Simulation summary

MgCuInS3 in Cm / HSE06 (remark: doubtful: it includes the strain energy of another functional's geometry) / formation energy: -0.91 eV per atom
tetragonal TiNbRu6 in P4/mmm / PET-MAD-S 1.6 (machine-learned potential) / shear modulus (Hill average): 68.39 GPa / Young's modulus (Hill average): 186.9 GPa / elastic constant C11: 269.8 GPa / elastic constant C12: 216.1 GPa / elastic constant C13: 213.5 GPa / elastic constant C33: 269.9 GPa
tetragonal Al2Pd3Zn in P4/mmm, using the Mg2Pd3Zn cell parameters / HSE06 / lowest optical phonon at the zone centre (negative if imaginary): 66.35 cm⁻¹
tetragonal MgZn2Se3 in I-4m2, biaxial ε∥ = -2%, (001) plane / PBEsol / lowest optical phonon at the zone centre (negative if imaginary): 45.45 cm⁻¹ / mean lattice thermal conductivity at 300 K: 11.49 W/(m K) / lattice thermal conductivity across the c axis at 300 K: 12.89 W/(m K) / mean lattice thermal conductivity at 300 K with a single isotope of each element: 11.96 W/(m K) [expt.: unstrained MgZn2Se3 (alloy, P63mc): thermal conductivity = 2.287 W/(m K) (295 K, photopyroelectric calorimetry)]
3R-NbSe2 in R3m / HSEsol / calculated band gap: 0.00 eV [expt.: NbSe2 (2H, P63/mmc): band gap = 0 eV (a metal, no gap)]
orthorhombic FePtPdCu in F222 / HSE06 / density of states within about 0.4 eV of the Fermi level: 0.287 states/eV per atom / spin polarisation near the Fermi level: -39.11 % / largest spin moment on one atom: 3.760 μB
tetragonal LaPb2 in I41/amd / PBEsol (remark: without LO-TO splitting) / highest zone-center phonon frequency: 129 cm⁻¹
Sc4Zn3Ga in R-3m / PBEsol / density of states within about 0.2 eV of the Fermi level: 0.838 states/eV per atom / shear modulus (Hill average): 50.23 GPa / Young's modulus (Hill average): 125.9 GPa / elastic constant C11: 171.8 GPa / elastic constant C12: 50.39 GPa / elastic constant C13: 33.22 GPa